- hexagonal Ba$_{2}$Mg$_{2}$Sb$_{2}$O in P6$_{3}$/mmc, no. 194, point defect V$_{\mathrm{Ba}}^{×}$ (3-fold site), simulation box of 42 atoms: HSE06 (remark: doubtful: a hybrid seldom loses a moment, so this one has probably kept a false state from its start) calculated maximum bandgap in the neighbourhood of the Fermi energy 1.310 eV, calculated E$_{LUMO}$ − E$_{HOMO}$ 0.000 eV, M$_{tot}$ per cell 0.000 μ_B, highest spin magnetic moment among all atomic sites 0.000 μ_B
- Si5CGe4 in I-4, V substituting for Si (next to 1 C), 1 in 15: HSE06 calculated maximum bandgap in the neighbourhood of the Fermi energy 0.943 eV, calculated E$_{LUMO}$ − E$_{HOMO}$ 0.943 eV, M$_{tot}$ per cell 1 μ_B, highest spin magnetic moment among all atomic sites 1.265 μ_B
- CuHg2InS4 in Pmn21, Zn substituting for Cu, 1 in 4: HSE06 calculated maximum bandgap in the neighbourhood of the Fermi energy 0.679 eV, calculated E$_{LUMO}$ − E$_{HOMO}$ 0.000 eV
- Ba2ZrTiO6 in P4mm, Sb substituting for Ti, 1 in 4: HSE06 calculated maximum bandgap in the neighbourhood of the Fermi energy 3.071 eV, calculated E$_{LUMO}$ − E$_{HOMO}$ 0.981 eV, M$_{tot}$ per cell 1 μ_B, highest spin magnetic moment among all atomic sites 0.794 μ_B [observed: undoped Ba2ZrTiO6 (alloy, Pm-3m): band gap 3.3 eV (diffuse reflectance)]
- monoclinic Sr$_{2}$PbSnO$_{6}$ in P2$_{1}$/c, no. 14: WC (remark: doubtful) calculated maximum bandgap in the neighbourhood of the Fermi energy 1.128 eV
- Hf2SnSe6, neutral Se-on-Sn antisite in a sheet, 36-atom cell: HSE06 calculated maximum bandgap in the neighbourhood of the Fermi energy 1.262 eV, calculated E$_{LUMO}$ − E$_{HOMO}$ 1.262 eV
- spinel GeCu2O4 in I41/amd, Ir substituting for Cu, 1 in 8: r2SCAN0 (remark: doubtful: it relaxed to a cell whose proportions differ from the given one's by over 8%) calculated maximum bandgap in the neighbourhood of the Fermi energy 3.280 eV, calculated E$_{LUMO}$ − E$_{HOMO}$ 3.280 eV, M$_{tot}$ per cell 0.000 μ_B, highest spin magnetic moment among all atomic sites 0.805 μ_B
- InGaN2 in P-4m2: evGW0@r2SCAN calculated maximum bandgap in the neighbourhood of the Fermi energy 1.057 eV, calculated E$_{LUMO}$ − E$_{HOMO}$ 1.057 eV [observed: In0.5Ga0.5N (alloy, wurtzite, P63mc): band gap 1.75 eV (film, 295 K, optical absorption)]
- monoclinic Tl$_{5}$F$_{3}$Br$_{2}$ in C2/m, no. 12: DSH calculated maximum bandgap in the neighbourhood of the Fermi energy 3.577 eV, calculated E$_{LUMO}$ − E$_{HOMO}$ 3.577 eV
- triclinic Ca$_{2}$NiTe$_{4}$O$_{10}$Cl$_{2}$ in P-1, no. 2, point defect Bi$_{\mathrm{Te}}$ (4-fold site), substitution level 1/8: HSE06 calculated maximum bandgap in the neighbourhood of the Fermi energy 2.125 eV, calculated E$_{LUMO}$ − E$_{HOMO}$ 2.125 eV, M$_{tot}$ per cell 3 μ_B, highest spin magnetic moment among all atomic sites 1.717 μ_B
- monoclinic Al$_{5}$As$_{3}$Se$_{3}$ in Pm, no. 6: RS-DDH calculated maximum bandgap in the neighbourhood of the Fermi energy 2.176 eV, calculated E$_{LUMO}$ − E$_{HOMO}$ 2.176 eV
- cubic Rb$_{4}$MoS$_{4}$ in P-43m, no. 215, point defect V$_{\mathrm{S}}^{×}$, simulation box of 36 atoms: HSEsol calculated maximum bandgap in the neighbourhood of the Fermi energy 0.916 eV, calculated E$_{LUMO}$ − E$_{HOMO}$ 0.916 eV, M$_{tot}$ per cell 8 μ_B, highest spin magnetic moment among all atomic sites 1.961 μ_B
- tetragonal SnGe$_{2}$SiSe$_{8}$ in P-4, no. 81, point defect V$_{\mathrm{Si}}^{×}$, simulation box of 48 atoms: HSE06 calculated maximum bandgap in the neighbourhood of the Fermi energy 1.397 eV, calculated E$_{LUMO}$ − E$_{HOMO}$ 1.397 eV
- monoclinic Al$_{2}$Se$_{5}$ in C2/m, no. 12, point defect Se$_{\mathrm{i}}^{×}$, simulation box of 35 atoms: r2SCAN+D3(BJ) calculated maximum bandgap in the neighbourhood of the Fermi energy 0.919 eV, calculated E$_{LUMO}$ − E$_{HOMO}$ 0.919 eV
- rhombohedral MgCdZn$_{5}$O$_{7}$ in R3m, no. 160: r²SCAN calculated maximum bandgap in the neighbourhood of the Fermi energy 0.855 eV, calculated E$_{LUMO}$ − E$_{HOMO}$ 0.855 eV
- monoclinic MgZnO$_{2}$ in P2/m, no. 10: HSE06 calculated maximum bandgap in the neighbourhood of the Fermi energy 4.001 eV, calculated E$_{LUMO}$ − E$_{HOMO}$ 4.001 eV [observed: Mg0.5Zn0.5O (alloy): band gap 4.5 eV (film)]
- rhombohedral Mg$_{3}$Zn$_{4}$Se$_{7}$ in R3m, no. 160, point defect V$_{\mathrm{Se}}^{×}$ (site 4 of 7), simulation box of 42 atoms: LDA calculated maximum bandgap in the neighbourhood of the Fermi energy 1.363 eV, calculated E$_{LUMO}$ − E$_{HOMO}$ 1.363 eV
- hexagonal mercury oxide, point defect Pb$_{\mathrm{Hg}}$, substitution level 1/12: HSE06 calculated maximum bandgap in the neighbourhood of the Fermi energy 1.852 eV, calculated E$_{LUMO}$ − E$_{HOMO}$ 1.852 eV [observed: undoped HgO (montroydite, Pnma): band gap 1.9 eV]
- cubic hafnium pyrovanadate (HfV$_{2}$O$_{7}$) in Pa-3, no. 205: r2SCAN+rVV10 calculated maximum bandgap in the neighbourhood of the Fermi energy 3.058 eV, calculated E$_{LUMO}$ − E$_{HOMO}$ 3.058 eV
- chalcopyrite zinc tin arsenide in I-42d, no. 122, point defect Se$_{\mathrm{Zn}}$, substitution level 1/10: HSE06 calculated maximum bandgap in the neighbourhood of the Fermi energy 0.777 eV, calculated E$_{LUMO}$ − E$_{HOMO}$ 0.777 eV [observed: undoped ZnSnAs2 (chalcopyrite, I-42d): band gap 0.73 eV (at Γ)]
- rhombohedral MgPdF$_{6}$ in R-3, no. 148, point defect Ca$_{\mathrm{Mg}}$, substitution level 1/4: BEEF-vdW calculated maximum bandgap in the neighbourhood of the Fermi energy 1.919 eV, calculated E$_{LUMO}$ − E$_{HOMO}$ 1.919 eV
- tetragonal Ti$_{2}$Pd$_{2}$GaSb in I-42d, no. 122, point defect Nb$_{\mathrm{Ti}}$, 25% Nb doping: GGA-PBEsol calculated maximum bandgap in the neighbourhood of the Fermi energy 0.629 eV, calculated E$_{LUMO}$ − E$_{HOMO}$ 0.000 eV
- orthorhombic MgCu$_{2}$SiS$_{4}$ in Pmn2$_{1}$, no. 31, point defect Sr$_{\mathrm{Mg}}$, substitution level 1/4: SOGGA11 calculated maximum bandgap in the neighbourhood of the Fermi energy 1.593 eV, calculated E$_{LUMO}$ − E$_{HOMO}$ 1.593 eV [observed: undoped MgCu2SiS4 (Pmn21): band gap 3.2 eV (powder, UV/Vis/NIR diffuse reflectance)]
- MgSn4ZnO6, neutral Mg-on-Sn antisite (site 3 of 4) in a sheet, 36-atom cell: HSE03 calculated maximum bandgap in the neighbourhood of the Fermi energy 3.038 eV, calculated E$_{LUMO}$ − E$_{HOMO}$ 3.038 eV
- Sc2Ag2SnS6 in C2/m, neutral S-on-Ag antisite, 33-atom cell: HSE06 calculated maximum bandgap in the neighbourhood of the Fermi energy 1.195 eV, calculated E$_{LUMO}$ − E$_{HOMO}$ 0.000 eV
- KIn2ClBr2 in I4/mmm, Sr substituting for K, 1 in 5: GGA-PBEsol calculated maximum bandgap in the neighbourhood of the Fermi energy 1.433 eV, calculated E$_{LUMO}$ − E$_{HOMO}$ 0.000 eV
- monoclinic SnGe$_{2}$Te$_{3}$ in Cm, no. 8, point defect V$_{\mathrm{Te}}^{×}$ (site 4 of 6), simulation box of 36 atoms: r²SCAN calculated maximum bandgap in the neighbourhood of the Fermi energy 0.338 eV, calculated E$_{LUMO}$ − E$_{HOMO}$ 0.338 eV
- orthorhombic In$_{3}$Ga$_{4}$P$_{6}$As in Imm2, no. 44, point defect Se$_{\mathrm{P}}$ (site 3 of 6), substitution level 1/12: r²SCAN calculated maximum bandgap in the neighbourhood of the Fermi energy 0.961 eV, calculated E$_{LUMO}$ − E$_{HOMO}$ 0.000 eV
- hexagonal LiBaP in P6$_{3}$/mmc, no. 194: GGA-PBEsol calculated maximum bandgap in the neighbourhood of the Fermi energy 0.871 eV, calculated E$_{LUMO}$ − E$_{HOMO}$ 0.871 eV
- double perovskite WCdBa2O6, substitutional Hg on the Cd site (HgCd), 1 in 4: HSE06 calculated maximum bandgap in the neighbourhood of the Fermi energy 4.066 eV, calculated E$_{LUMO}$ − E$_{HOMO}$ 4.066 eV
- monoclinic AsNbO$_{4}$ in Pc, no. 7, point defect P$_{\mathrm{O}}$ (site 3 of 4), substitution level 1/16: HISS calculated maximum bandgap in the neighbourhood of the Fermi energy 2.268 eV, calculated E$_{LUMO}$ − E$_{HOMO}$ 2.268 eV, M$_{tot}$ per cell 1 μ_B, highest spin magnetic moment among all atomic sites 0.504 μ_B
- ε-indium monoselenide, point defect Y$_{\mathrm{In}}$ (site 1 of 2), 6.25% Y doping: r2SCAN0 calculated maximum bandgap in the neighbourhood of the Fermi energy 1.784 eV, calculated E$_{LUMO}$ − E$_{HOMO}$ 1.784 eV [observed: undoped InSe (P-6m2): band gap 1.31 eV (4 K, near-band-edge photoluminescence peak)]